Calculated properties

Q: What does HSE06+D3 give for diamond cubic Sn?
A: The polycrystalline shear modulus G is 28.6 GPa, the isotropic Young's modulus is 71.9 GPa, the isotropic Poisson's ratio is 0.256, the C11 is 75.5 GPa, the C12 is 35.8 GPa and the C13 is 35.8 GPa.
When Sn (Fd-3m) is measured, the C11 is 69.1 GPa (α (diamond cubic)) and the C12 is 29.3 GPa (gray tin, 300 K). When Sn (beta (white tin), I41/amd) is measured, the Poisson's ratio is 0.33. When Sn (tetragonal, I41/amd) is measured, the shear modulus is 20.4 GPa (polycrystal). When Sn (β, I41/amd) is measured, the Young's modulus is 54 GPa.

Q: What does r2SCAN+D3 give for C15 CaAl₂?
A: The polycrystalline shear modulus G is 48.0 GPa, the isotropic Young's modulus is 115 GPa, the isotropic Poisson's ratio is 0.197, the C11 is 129 GPa, the C12 is 30.5 GPa and the C13 is 30.5 GPa.
Experiment gives it a Young's modulus of 85.5 GPa (nanoindentation) and a C11 of 97 GPa.

Task: estimate the vdW-DF-cx result for clausthalite (PbSe).
Answer: polycrystalline shear modulus G 29.8 GPa, isotropic Young's modulus 75.6 GPa, isotropic Poisson's ratio 0.268, C11 142 GPa, C12 10.3 GPa and C13 10.3 GPa
In experiments on PbSe (Fm-3m), the shear modulus is 25.3 GPa (300 K, ultrasonic pulse-echo), the Young's modulus is 65.2 GPa (rock salt, ultrasonic sound velocity), the Poisson's ratio is 0.28, the C11 is 123.7 GPa (rock salt, 298 K) and the C12 is 19.3 GPa (rock salt, 298 K).

Task: estimate the r2SCAN result for monticellite (CaMgSiO4) (space group Pnma).
Answer: polycrystalline shear modulus G 59.1 GPa, isotropic Young's modulus 150 GPa, isotropic Poisson's ratio 0.274, C11 156 GPa, C12 80.4 GPa and C13 61.3 GPa
When CaMgSiO4 (Pnma) is measured, the shear modulus is 55.2 GPa (monticellite (olivine), single crystal, 298 K, isotropic average).

Q: What does revPBE give for scheelite-type ZrGeO₄?
A: The polycrystalline shear modulus G is 77.8 GPa, the isotropic Young's modulus is 205 GPa, the isotropic Poisson's ratio is 0.319, the C11 is 366 GPa, the C12 is 154 GPa and the C13 is 114 GPa.

Task: estimate the B3LYP result for MgCr2O4 (space group Cmcm).
Answer: polycrystalline shear modulus G 94.9 GPa, isotropic Young's modulus 244 GPa, isotropic Poisson's ratio 0.288, C11 394 GPa, C12 104 GPa and C13 66.9 GPa

Q: What does vdW-DF2 give for YNi₂B₂C (space group I4/mmm)?
A: The polycrystalline shear modulus G is 63.6 GPa, the isotropic Young's modulus is 168 GPa, the isotropic Poisson's ratio is 0.320, the C11 is 238 GPa, the C12 is 115 GPa and the C13 is 116 GPa.
In the lab, it shows a C11 of 294 GPa (300 K, ultrasound), a C12 of 157 GPa (300 K, ultrasound) and a C13 of 125 GPa (300 K, ultrasound).

Q: What does vdW-DF-cx give for orthorhombic ZnSb (space group Pbca)?
A: The polycrystalline shear modulus G is 30.5 GPa, the isotropic Young's modulus is 77.4 GPa, the isotropic Poisson's ratio is 0.267, the C11 is 93.5 GPa, the C12 is 34.5 GPa and the C13 is 35.3 GPa.
As measured, ZnSb (Pbca) has a shear modulus of 32.2 GPa (at 300 K, from ultrasonic elastic constants), a Young's modulus of 80.6 GPa (single crystal, 300 K, Hill average of ultrasonic elastic constants) and a Poisson's ratio of 0.253 (single crystal, 300 K, Hill average of ultrasonic elastic constants).